DFT (PBE) gives HfZrNi2Sn2 in R3m (+1% uniaxial strain along [0001]) a computed smallest direct gap of 0.906 eV.
DFT (PBEsol) predicts that MnCrF4 in Cmmm has a density of 4.051 g/cm³, a mean distance to the nearest neighbour of 2.024 Å, a lattice constant a of 6.644 Å, a lattice constant b of 6.720 Å, a lattice constant c of 3.359 Å and a mean distance from the Cr site to its 6 nearest neighbours of 2.071 Å.
Measurements on unstrained ZnSiO3 (C2/c) find a volume of 11.05 Å³/atom (diffraction). PET-OMAD-S (machine-learned potential) gives zinc metasilicate in Imm2 (-2% uniaxial strain along [010]) a volume of 8.6 Å³ per atom.
When unstrained BaZrO3 (cubic perovskite, Pm-3m) is measured, the band gap is 5.3 eV. HSE06@PBE predicts that cubic perovskite BZO (+2.25% uniaxial strain along [001]) has a computed band gap of 4.91 eV.
DFT (PBEsol) gives V3CN2 in C2/m a volume of 8.5 Å³ per atom.
Experiment gives Ni3Sb (Pmmn) a volume of 13.02 Å³/atom (diffraction). PET-OMAD-S (machine-learned potential) predicts that delta-Ni3Sb has a volume of 12.4 Å³ per atom.
DFT (PBEsol) gives BaAl2SnO6 in R32 a formation energy of -2.40 eV per atom.
As measured, Ge (Fd-3m) has a volume of 22.64 Å³/atom (298 K, diffraction). DFT (PBE) predicts that hexagonal-diamond germanium has a volume of 24.0 Å³ per atom.
DFT (PBEsol) predicts that Y8O8STe3 in P4/mmm has a mean electron effective mass of 1.98 electron masses.
Measurements on MoRh3 (P63/mmc) find a = 5.456, c = 4.35 Å. DFT (PBE) gives D019 MoRh3 in P6_3/mmc a lattice constant a of 5.498 Å, a lattice constant c of 4.367 Å, a density of 11.76 g/cm³ and a mean distance to the nearest neighbour of 2.698 Å.
PBE+D3(BJ) predicts that tin(IV) sulfide in P4_2/mnm has a volume of 23.3 Å³ per atom.
DFT (PBE) gives InAl3P2As2 in Pm (+2.4% biaxial strain in the (001) plane) a mean electron effective mass of 0.14 electron masses.